Calculated properties

Measurements on unstrained GaN (P63mc) find a volume of 11.52 Å³/atom (diffraction). Calculations on wurtzite GaN (space group P63mc) (-0.8% biaxial strain in the (11-20) plane) with GFN1-xTB (tight binding) yield a volume per atom of 13 Å³/atom. Calculations on B3 aluminum phosphide (biaxially strained by +0.5% in the (001) plane) with r2SCAN yield a volume per atom of 21 Å³/atom. Calculations on MgBe (space group Pmma) with PBEsol yield a volume per atom of 15 Å³/atom. In the lab, unstrained Zr (P63/mmc) shows a volume of 23.28 Å³/atom (diffraction). Calculations on alpha-zirconium (space group P63/mmc) (biaxially strained by -1% in the (0001) plane) with PBEsol yield a volume per atom of 22 Å³/atom. Experiment gives unstrained MgF2 (P42/mnm) a volume of 10.87 Å³/atom (diffraction). With PBEsol+D3, we obtain for rutile MgF2 (space group P42/mnm) (+1% uniaxial strain along [001]) a volume per atom of 11 Å³/atom. In experiments on ZnS (F-43m), the volume is 19.78 Å³/atom (diffraction). With PBE, we obtain for zinc-blende ZnS a volume per atom of 20 Å³/atom. In the lab, unstrained ZnSe (F-43m) shows a volume of 22.55 Å³/atom (diffraction). Calculations on zinc-blende ZnSe (space group F-43m) (-0.8% uniaxial strain along [001]) with PET-OMAD-S+D3(BJ) (machine-learned potential) yield a volume per atom of 22 Å³/atom. With PBE, we obtain for ordered Ta0.5Nb0.5Al (space group Fm-3m) a volume per atom of 17 Å³/atom. In experiments on CaMg2Sb2 (P-3m1) at ambient pressure, the volume is 28.51 Å³/atom (diffraction). Calculations on CaMg2Sb2 (space group P-3m1) (at 3 GPa) with PBEsol yield a volume per atom of 26 Å³/atom. Experimentally, TiO (Fm-3m) has a volume of 9.11 Å³/atom (diffraction). With WC, we obtain for titanium monoxide (TiO) (space group P63/mmc) a volume per atom of 9 Å³/atom. With PET-MAD-S 1.6 (machine-learned potential), we obtain for zinc-blende beryllium telluride (biaxially strained by +1.6% in the (001) plane) a volume per atom of 23 Å³/atom. In experiments on unstrained PdCu (Pm-3m), the volume is 13.34 Å³/atom (diffraction). With r2SCAN, we obtain for β-PdCu (under uniaxial strain of -1% in the [110] direction) a volume per atom of 13 Å³/atom. With r2SCAN, we obtain for YMgGe (space group P63/mmc) a volume per atom of 22 Å³/atom. Experiment gives unstrained BP (F-43m) a volume of 11.77 Å³/atom (diffraction). With GFN1-xTB (tight binding), we obtain for zinc-blende BP (space group F-43m) (+1.2% biaxial strain in the (001) plane) a volume per atom of 12 Å³/atom. As measured, unstrained Ni2Ga3 (P-3m1) has a volume of 13.89 Å³/atom (diffraction). Calculations on Ni2Ga3 (space group P-3m1) (biaxially strained by +1% in the (0001) plane) with PBEsol yield a volume per atom of 14 Å³/atom. Calculations on TiSiC2 (space group R3m) (biaxially strained by +2% in the (0001) plane) with WC yield a volume per atom of 12 Å³/atom. In experiments on unstrained HfN (Fm-3m), the volume is 11.53 Å³/atom (diffraction). Calculations on rock-salt hafnium nitride (under uniaxial strain of +1.6% in the [110] direction) with PBE yield a volume per atom of 12 Å³/atom. Experiment gives CdS (P63mc) a volume of 25.12 Å³/atom (diffraction). Calculations on wurtzite cadmium sulfide (space group P63mc) with LDA yield a volume per atom of 24 Å³/atom. Calculations on AgIr (space group P4/mmm) with PBEsol yield a volume per atom of 15 Å³/atom. With PBEsol, we obtain for Ga2AlP2As (space group I-4m2) a volume per atom of 21 Å³/atom. As measured, unstrained TiC (Fm-3m) has a volume of 10.13 Å³/atom (diffraction). With r2SCAN, we obtain for rock-salt titanium carbide (space group Fm-3m) (under uniaxial strain of -0.5% in the [111] direction) a volume per atom of 10 Å³/atom. With PET-MAD-S 1.6 (machine-learned potential), we obtain for CaBe2P2 (space group P-3m1) a volume per atom of 16 Å³/atom. As measured, NaAg2 (Fd-3m) has a volume of 20.72 Å³/atom (diffraction). Calculations on NaAg2 (space group Fd-3m) with PBEsol yield a volume per atom of 20 Å³/atom. Experiment gives SiO2 (P3121) at ambient pressure a volume of 12.58 Å³/atom (diffraction). With non-SCC DFTB (tight binding), we obtain for β-cristobalite silica (space group I-42d) (pressure: 2 GPa) a volume per atom of 13 Å³/atom.